Simulation summary

BiInS3 (P21/m), +0.8% biaxial strain in the (010) plane | r²SCAN | static dielectric constant 39.8
ZrTi2Te6 (P-31m) | BEEF-vdW | lowest optical phonon at the zone centre (negative if imaginary) 69.01 cm⁻¹
orthorhombic Cs$_2$HgFBr$_3$ (Immm) | HSE | theoretical smallest direct gap 3.287 eV
trigonal K$_3$ClBr$_2$ (P$\bar{3}$m1), at 0.5 GPa | GGA-PBEsol | lowest optical phonon at the zone centre (negative if imaginary) 60.16 cm⁻¹ | mean electronic relative permittivity 2.581 | long-wavelength refractive index (mean over directions) 1.607 | birefringence (extraordinary less ordinary index) -0.003
tetragonal ScRhAu$_2$ (P4/mmm) | optB88-vdW (remark: without LO-TO splitting) | highest zone-center phonon frequency 214 cm-1
trigonal CaTlO$_6$Cl (P312) | GAM | mean electron effective mass 0.41 m_e
monoclinic SrCaO$_4$ (C2) | rSCAN | hole mass (harmonic mean over directions) 1.586 m_e
inverse Heusler Ti$_2$CoGa | r²SCAN (remark: doubtful) | density of states within about 0.2 eV of the Fermi level 0.633 states/eV per atom | mean Fermi velocity 1.802 10⁵ m/s | spin polarisation near the Fermi level 96.46 % | largest spin moment on one atom 1.359 μB
cubic Sc$_3$FeO (Pm$\bar{3}$m), -1% (111) biaxial strain | r²SCAN | lattice constant a 4.332 Å | density 4.223 g/cm³ | mean distance to the nearest neighbour 2.342 Å | shortest distance from O to its first shell of neighbours 2.166 Å | longest distance from O to its first shell of neighbours 2.166 Å | strain normal to the (111) plane 0.630 %
rhombohedral Pd$_3$Se$_2$ (R32), at 5 GPa | MGGAC | theoretical band gap 0.00 eV
orthorhombic Ca$_2$MgCo$_2$ (Immm) | HSE | density of states within about 0.2 eV of the Fermi level 0.478 states/eV per atom | spin polarisation near the Fermi level -18.76 % | largest spin moment on one atom 1.977 μB
rhombohedral Li$_8$SF$_6$ (R$\bar{3}$) | GGA-PBEsol | formation energy -2.55 eV/atom
monoclinic CsRbAlInO$_4$ (P2/m) | r²SCAN | lowest optical phonon at the zone centre (negative if imaginary) -94.35 cm⁻¹ | mean electronic relative permittivity 3.787 | long-wavelength refractive index (mean over directions) 1.946
SrC2 (P42/mnm) | r²SCAN+rVV10 | lowest optical phonon at the zone centre (negative if imaginary) -79.05 cm⁻¹
tetragonal Ag$_3$AuAl$_4$ (P4/mmm) | r²SCAN | density of states within about 0.2 eV of the Fermi level 0.242 states/eV per atom
trigonal La$_2$Zn$_3$ (P$\bar{3}$m1) | vdW-DF-cx | lowest optical phonon at the zone centre (negative if imaginary) 82.77 cm⁻¹
rhombohedral Pb$_5$Se$_4$Te (R$\bar{3}$m) | LAK (remark: doubtful: it includes the strain energy of another functional's geometry) | formation energy -0.65 eV/atom
Sc2CF2 (R-3m), +1.5% biaxial strain in the (0001) plane | HSE06+D3 | lowest optical phonon at the zone centre (negative if imaginary) 172.8 cm⁻¹
rhombohedral tungsten disulfide, -1.2% (0001) biaxial strain | r²SCAN+D3(BJ) | volume 17.6 Å³/atom; vs observed: unstrained WS2 (R3m): volume = 17.74 Å³/atom (diffraction)
tetragonal Ga$_2$SbBi (P$\bar{4}$m2), at the lattice parameters of In$_2$SbBi | DFT-LDA | density of states within about 0.2 eV of the Fermi level 0.111 states/eV per atom
Rb2NaLiBr4 (P4mm) | BEEF-vdW | volume 35.7 Å³/atom
Al2Y (I4/mmm), on the lattice of Mg2Y | GGA-PBEsol | theoretical band gap 0.00 eV; vs observed: unstrained Al2Y (Fd-3m): band gap = 0 eV (a metal, no gap)
hexagonal BiTeF (P6$_3$mc) | HSE | theoretical smallest direct gap 2.209 eV
orthorhombic RbKAu$_2$SeS (Amm2), +1% (001) biaxial strain | r²SCAN | energy relative to the unstrained cell 0.516 meV/atom | mean in-plane stress, positive in tension 0.268 GPa
tetragonal Ag$_2$CaSnSe$_4$ (I$\bar{4}$2m) | r²SCAN | volume 29.3 Å³/atom
monoclinic La$_2$Fe$_2$Al$_2$C (C2/m), +1.6% (001) biaxial strain | HSE (remark: without LO-TO splitting) | highest zone-center phonon frequency 809 cm-1
tetragonal ZrWGeSi$_3$ (P4mm) | PET-OMAD-S (machine-learned potential) | formation energy -0.39 eV/atom
K2GeCl6 (I4/m), +3% shear strain between [100] and [001] | r²SCAN (remark: without LO-TO splitting) | highest zone-center phonon frequency 315 cm-1
rhombohedral Mg$_3$MnSe$_2$Te$_2$ (R3m) | TM (remark: not the ground state) | volume 28.8 Å³/atom
CdHfAs2 (R-3m) | SevenNet-l3i5 (machine-learned potential) | bulk modulus 68 GPa
triclinic Sc$_2$Cl$_2$I$_3$Br (P1) | DFT-LDA | volume 31.6 Å³/atom
trigonal BaInGe (P3m1) | revTPSS | density of states within about 0.2 eV of the Fermi level 0.490 states/eV per atom | mean Fermi velocity 5.247 10⁵ m/s